DFT results

Task: estimate the PET-OMAD-S (machine-learned potential) result for PbGeSi4 [No. 44] (remark: without LO-TO splitting).
Answer: highest Γ-point phonon frequency 448 cm⁻¹

Task: estimate the GGA-PBEsol result for CaF2-type NiSi2 (remark: without LO-TO splitting).
Answer: highest Γ-point phonon frequency 330 cm⁻¹

Q: What does PBEsol0 give for Ga3Al2PAs4 [No. 160] (remark: without LO-TO splitting)?
A: The highest Γ-point phonon frequency is 397 cm⁻¹.

Task: estimate the MACE-MPA-0 (machine-learned potential) result for PdCu6Ge [No. 187] (remark: without LO-TO splitting).
Answer: highest Γ-point phonon frequency 222 cm⁻¹

Q: What does GGA-PBEsol give for KLi2Sb [No. 160] (remark: without LO-TO splitting)?
A: The highest Γ-point phonon frequency is 396 cm⁻¹.

Task: estimate the GGA-PBEsol result for Hf2ZrTiO8 [No. 35] (remark: without LO-TO splitting).
Answer: highest Γ-point phonon frequency 787 cm⁻¹

Task: estimate the LDA result for VGeSb [No. 107] (remark: without LO-TO splitting).
Answer: highest Γ-point phonon frequency 234 cm⁻¹

Measurements on unstrained InP (zincblende, F-43m) find a highest zone-centre phonon of 308.2 cm⁻¹ (4.2 K, quoted from earlier work).
Q: What does MACE-MPA-0 (machine-learned potential) give for wurtzite InP (-2.4% [11-20] uniaxial strain) (remark: without LO-TO splitting)?
A: The highest Γ-point phonon frequency is 320 cm⁻¹.

Task: estimate the r²SCAN result for CdHgZn3Te5 [No. 160] (remark: without LO-TO splitting).
Answer: highest Γ-point phonon frequency 192 cm⁻¹

Task: estimate the GGA-PBEsol result for Cd2OTe [No. 62] (remark: without LO-TO splitting).
Answer: highest Γ-point phonon frequency 452 cm⁻¹

Task: estimate the GGA-PBEsol result for Cu2GeTe3 [Imm2] (remark: without LO-TO splitting).
Answer: highest Γ-point phonon frequency 218 cm⁻¹

Task: estimate the SevenNet-0 (machine-learned potential) result for LaYCu2Se4 [No. 164] (remark: without LO-TO splitting).
Answer: highest Γ-point phonon frequency 338 cm⁻¹

Q: What does PET-OMat-S+D3(BJ) (machine-learned potential) give for Ag2HgGeTe4 [No. 121] (+1.5% equibiaxial strain in (100)) (remark: without LO-TO splitting)?
A: The highest Γ-point phonon frequency is 215 cm⁻¹.

Task: estimate the r²SCAN result for YCu4Ag [No. 216] (same cell size and shape as YPd4Ag) (remark: without LO-TO splitting).
Answer: highest Γ-point phonon frequency 175 cm⁻¹

Task: estimate the GGA-PBEsol result for ScNi4Cu [No. 216] (under 4 GPa pressure) (remark: without LO-TO splitting).
Answer: highest Γ-point phonon frequency 423 cm⁻¹

Q: What does r²SCAN give for TaNbW2Mo8 [P-1] (remark: without LO-TO splitting)?
A: The highest Γ-point phonon frequency is 279 cm⁻¹.

Task: estimate the GGA-PBEsol result for CsAgSnCl6 [No. 149] (+2.25% shear, axes [11-20] and [1-100]) (remark: without LO-TO splitting).
Answer: highest Γ-point phonon frequency 289 cm⁻¹

Q: What does GGA-PBEsol give for In2Al2N3P [No. 25] (remark: without LO-TO splitting)?
A: The highest Γ-point phonon frequency is 609 cm⁻¹.

Q: What does HSE give for Si4C3Ge [No. 25] (-1% equibiaxial strain in (001)) (remark: without LO-TO splitting)?
A: The highest Γ-point phonon frequency is 809 cm⁻¹.

When unstrained V2O5 (P21/m) is measured, the highest zone-centre phonon is 1017 cm⁻¹ (powder, Raman spectroscopy).
Task: estimate the rVV10 result for β-V2O5 (-1.2% [100] uniaxial strain) (remark: without LO-TO splitting).
Answer: highest Γ-point phonon frequency 1046 cm⁻¹

Q: What does LDA give for NbWCr2 [Fm-3m] (on the lattice of VWCr2) (remark: without LO-TO splitting)?
A: The highest Γ-point phonon frequency is 326 cm⁻¹.

Q: What does GGA-PBEsol give for CaSbAsO6 [No. 149] (remark: without LO-TO splitting)?
A: The highest Γ-point phonon frequency is 681 cm⁻¹.

Task: estimate the HISS result for CaTiPt2Sn [No. 119] (remark: without LO-TO splitting).
Answer: highest Γ-point phonon frequency 245 cm⁻¹

Task: estimate the HSE result for TaNb2Cr2Mo [Cmmm] (remark: without LO-TO splitting).
Answer: highest Γ-point phonon frequency 277 cm⁻¹

Task: estimate the HSE result for Ni2In [No. 227] (remark: without LO-TO splitting).
Answer: highest Γ-point phonon frequency 328 cm⁻¹

Q: What does r²SCAN+D3(BJ)-ATM give for Ta2O5 [No. 65] (+2.4% equibiaxial strain in (010)) (remark: without LO-TO splitting)?
A: The highest Γ-point phonon frequency is 859 cm⁻¹.

Q: What does PET-MAD-S 1.6 (machine-learned potential) give for Cd5S3Se2 [R-3m] (remark: without LO-TO splitting)?
A: The highest Γ-point phonon frequency is 272 cm⁻¹.

Q: What does GGA-PBEsol give for Pt2Te [No. 194] (under uniaxial strain of +4.5% in the [1-100] direction, other dimensions fixed) (remark: without LO-TO splitting)?
A: The highest Γ-point phonon frequency is 151 cm⁻¹.

Q: What does MACE-MPA-0+D3(BJ) (machine-learned potential) give for BiAsSe3 [R3m] (at 3 GPa) (remark: without LO-TO splitting)?
A: The highest Γ-point phonon frequency is 237 cm⁻¹.

Task: estimate the Tersoff (force field) result for GeSi7 [No. 8] (-2.4% biaxial (001) strain at constant perpendicular cell length) (remark: without LO-TO splitting).
Answer: highest Γ-point phonon frequency 567 cm⁻¹

Task: estimate the r²SCAN result for ZrTi3N2 [No. 74] (under 8 GPa pressure) (remark: without LO-TO splitting).
Answer: highest Γ-point phonon frequency 658 cm⁻¹

Q: What does HISS give for ZnGa3 [P-6m2] (on the lattice of ZnAl3) (remark: without LO-TO splitting)?
A: The highest Γ-point phonon frequency is 190 cm⁻¹.